DFT results

formula, symmetry, case, experiment, theory, remark, result
tetragonal Ir2RhNiAl4, P4mm, "neutral nickel-on-iridium antisite (8-fold site), supercell size: 32 atoms, reference: pure elements", -, PBEsol, -, E_f 0.69 eV
rhombohedral BaSrPtZn, R3m, -, -, HSE12, -, DOS within ~0.4 eV of EF 0.541 states/eV per atom
hexagonal ZrMn6Sn6, P6/mmm, -, "ordered moment = 2.11 μB (powder, for Mn, 2 K, neutron diffraction)", optB86b-vdW, -, DOS within ~0.4 eV of EF 0.579 states/eV per atom; spin polarization near the Fermi level -0.30 %; largest atomic spin magnetic moment 2.228 Bohr magnetons
PtTe, P42/mmc, "(101) surface, 13.6 Å film", -, HISS+SOC, -, calculated lowest direct band-gap energy E_dir 1.186 eV
tetragonal TiIr2Ga, I4/mmm, "neutral iridium-on-gallium antisite, supercell size: 32 atoms, reference: pure elements", -, PET-MAD-S 1.6 (machine-learned potential), -, E_f 1.25 eV
tetragonal Pt5Ag, P4/mmm, "neutral silver monovacancy, 24-atom simulation cell", -, HISS, -, DOS within ~0.4 eV of EF 0.855 states/eV per atom
CuCrS2, R3m, "neutral Cr interstitial, 28-atom cell", -, PBEsol, "doubtful: the moment doesn't fit the electron count, so bands are partly filled on this k-mesh", calculated HOMO-LUMO gap 0.000 eV
TiMo2, I4/mmm, -, -, MACE-MPA-0 (machine-learned potential), -, formation energy from the elements -0.16 eV atom⁻¹
rhombohedral Rb3NbSeTe3, R3m, "neutral rubidium monovacancy, supercell size: 32 atoms, reference: pure elements", -, PET-OMat-S (machine-learned potential), -, E_f 2.23 eV
tetragonal Y2AuZn, P4/mmm, -, -, r2SCAN+SOC, -, DOS within ~0.4 eV of EF 0.600 states/eV per atom
orthorhombic WCoPt2, Cmcm, -, -, LDA, doubtful: it includes the strain energy of another functional's geometry, formation energy from the elements -0.17 eV atom⁻¹
half-Heusler ScNiBi, F-43m, "(110) surface, 10.9 Å film", -, LDA, doubtful: it includes the strain energy of another functional's geometry, surface energy γ 1.47 J m-2
hexagonal Mg4Pt2InAl(11-20) slab, P-6m2, slab thickness = 4.5 Å, -, HSEsol, -, E_vac − EF 3.87 eV
enargite-type Cu3PS4, -, "palladium atom occupying a copper lattice site (site 1 of 2), sublattice concentration 1/12", -, HSE06, -, calculated largest gap near EF 0.998 eV; calculated HOMO-LUMO gap 0.910 eV; total magnetization of the cell 1 Bohr magnetons; largest atomic spin magnetic moment 0.548 Bohr magnetons
MgCdIr2Rh2Al2, P-4m2, -, -, PBEsol, -, formation energy referenced to the F-43m phases of MgIrRhAl and CdIrRhAl 0.500 meV atom⁻¹
trigonal HfSi2C3, P3m1, "aluminum atom occupying a silicon lattice site (site 4 of 4), doped with 6.25% aluminum", -, r2SCAN, -, lattice parameter along the a axis 3.236 Å; lattice parameter c 16.18 Å; ⟨d⟩ from the doped site to its 4 NNs 2.030 Å; per-atom volume change ΔV/V0 0.804 %
hexagonal NbW3CN3, P-6m2, "antimony atom occupying a tungsten lattice site, sublattice concentration 1/9", -, LDA, doubtful: it includes the strain energy of another functional's geometry, substitutional energy 4.76 eV
orthorhombic LaZn3Si, Fmm2, -, -, WC, -, mean atomic volume 18.1 Å^3/atom
monoclinic W2Mo3S6Se4, Cm, "atomically thin sheet, 1 ML", -, HSE06+D3(BJ), -, VBM depth below vacuum 5.98 eV
LuBiO4, C2/c, "(010) surface, 16.4 Å film", -, r2SCAN+D4, -, VBM depth below vacuum 7.44 eV
rhombohedral Ga3AlN4(11-20) slab, R3m, slab thickness = 6.3 Å, -, SevenNet-l3i5 (machine-learned potential), -, surface energy γ 1.79 J m-2
triclinic SrCa3Rh, P-1, -, -, SCAN+rVV10, doubtful: it includes the strain energy of another functional's geometry, formation energy from the elements -0.23 eV atom⁻¹
triclinic SrZn3Ga9, P-1, -, -, HSE06, -, DOS within ~0.4 eV of EF 0.295 states/eV per atom
Cr2B, -, "slab cut parallel to the (010) plane, approximately 7 Å thick, with Mo on the outermost Cr sites", -, PBEsol, -, mean nearest-neighbour distance 2.071 Å; thickness d from the bottommost to the topmost atom 6.717 Å; nearest-neighbour separation between a substitutional atom and the host film 2.251 Å
tetragonal MoPd12Sn3, P4/mmm, "lead atom occupying a tin lattice site (site 1 of 2), sublattice concentration 1/6", -, PET-OMat-S (machine-learned potential), -, substitutional energy 0.96 eV
orthorhombic Ba3SrCa2Mg2, Immm, -, -, r2SCAN, -, mean atomic volume 46.7 Å^3/atom
B1 NpS(001) slab, -, slab thickness = 8.1 Å, -, LDA, doubtful: the cell isn't fully relaxed, magnetic moment per atom 1.99 μ_B/atom
palmierite-type Ba3Nb2O8, R-3m, "germanium atom occupying an oxygen lattice site (2-fold site), sublattice concentration 1/32", -, AM05, -, total magnetization of the cell 1.999 Bohr magnetons; largest atomic spin magnetic moment 0.573 Bohr magnetons
CaPS3, -, "neutral calcium monovacancy in a sheet, 40-atom simulation cell", -, HSE06, doubtful, EA 7.01 eV
tetragonal CaCo2Sb2(101) slab, I4/mmm, slab thickness = 11.8 Å, -, HSE06, -, calculated energy gap 0.00 eV
monoclinic Zn5Cd3Hg2Se2Te8, Pm, -, -, LDA, doubtful: it includes the strain energy of another functional's geometry, formation energy from the elements -0.34 eV atom⁻¹
tetragonal MgPt2Al, I4/mmm, -, -, optB88-vdW, -, DOS within ~0.4 eV of EF 0.301 states/eV per atom